Calculated properties

Task: estimate the r2SCAN with spin-orbit coupling result for demicheleite-(Cl) (BiSCl).
Answer: band gap with spin-orbit coupling in r2SCAN 1.53 eV
In experiments on it, the band gap is 1.89 eV (experimental value quoted from Springer Materials).

Task: estimate the r2SCAN with spin-orbit coupling result for BaTe2 (I4/mcm).
Answer: band gap with spin-orbit coupling in r2SCAN 0.70 eV

Task: estimate the r2SCAN with spin-orbit coupling result for BiBaLi (P63/mmc).
Answer: band gap with spin-orbit coupling in r2SCAN 0.41 eV

Q: What does r2SCAN with spin-orbit coupling give for ZnCaAs2 (Imm2)?
A: The band gap with spin-orbit coupling in r2SCAN is 0.00 eV.

Task: estimate the r2SCAN with spin-orbit coupling result for GaInCdTe4 (I-4).
Answer: band gap with spin-orbit coupling in r2SCAN 1.26 eV

Task: estimate the r2SCAN with spin-orbit coupling result for GaTlCl4 (I41/a).
Answer: band gap with spin-orbit coupling in r2SCAN 4.10 eV

Q: What does r2SCAN with spin-orbit coupling give for TaTl3S4 (I-43m)?
A: The band gap with spin-orbit coupling in r2SCAN is 2.28 eV.
In experiments on it, the band gap is 2.6 eV.

Task: estimate the r2SCAN with spin-orbit coupling result for AuBr (P42/ncm).
Answer: band gap with spin-orbit coupling in r2SCAN 1.82 eV

Task: estimate the r2SCAN with spin-orbit coupling result for Ge4TeSe3 (P3m1).
Answer: band gap with spin-orbit coupling in r2SCAN 0.06 eV

Q: What does r2SCAN with spin-orbit coupling give for Pt3Ra2Cs2 (I213)?
A: The band gap with spin-orbit coupling in r2SCAN is 1.06 eV.